Compound  Space group  System  Method  Result  observed
Cd2SbI  P-6m2  at 0.5 GPa  DFT (r2SCAN)  electronic DOS g(EF) 0.294 states/eV per atom; Fermi-surface average of vF 5.512 10⁵ m/s  -
CNNbZr  P4/mmm  under 4 GPa pressure  DFT-PBEsol  electronic DOS g(EF) 0.344 states/eV per atom; Fermi-surface average of vF 8.016 10⁵ m/s  -
Ge2PdPt  P4mm  -  DFT-PBEsol  electronic DOS g(EF) 0.159 states/eV per atom; Fermi-surface average of vF 9.501 10⁵ m/s  -
GaGe2InTe5  P3m1  under 2 GPa pressure  DFT (r2SCAN)  electronic DOS g(EF) 0.299 states/eV per atom  -
vanadium mononitride  Fm-3m  -  DFT (r2SCAN)  electronic DOS g(EF) 0.869 states/eV per atom; Fermi-surface average of vF 4.449 10⁵ m/s; Voigt–Reuss–Hill shear modulus 176.2 GPa; E_VRH 450.3 GPa; second-order elastic constant C11 660.5 GPa; second-order elastic constant C12 177.3 GPa  shear modulus 142 GPa (NaCl type), Young's modulus 357 GPa (NaCl type); VN (Fm-3m): C11 533 GPa (film, line-focus acoustic microscopy), C12 135 GPa (film, line-focus acoustic microscopy)
MoNbS2Se2  P-6m2  -  PBE+D3(BJ)  electronic DOS g(EF) 0.498 states/eV per atom  -
MnBN2  P-6m2  -  DFT (LDA)  electronic DOS g(EF) 0.232 states/eV per atom; Fermi-surface average of vF 0.886 10⁵ m/s  -
BFeN2  P-6m2  -  DFT-PBE  electronic DOS g(EF) 0.432 states/eV per atom; Fermi-surface average of vF 3.118 10⁵ m/s  -
Ni2AuSn  Fm-3m  -  DFT (r2SCAN)  electronic DOS g(EF) 0.496 states/eV per atom; Fermi-surface average of vF 7.189 10⁵ m/s; Voigt–Reuss–Hill shear modulus 29.28 GPa; E_VRH 82.98 GPa; second-order elastic constant C11 175.2 GPa; second-order elastic constant C12 161.9 GPa  -
gallium(III) arsenide  P63/mmc  under 8 GPa pressure  PBE+D3(BJ)  electronic DOS g(EF) 0.371 states/eV per atom  -
NiAs-type PtSn  -  under uniaxial strain of -2% in the [11-20] direction  WC  electronic DOS g(EF) 0.391 states/eV per atom; Fermi-surface average of vF 9.484 10⁵ m/s  -
In4Sb3I3  P2/m  -0.75% biaxial strain in the (001) plane  DFT (r2SCAN)  electronic DOS g(EF) 0.294 states/eV per atom  -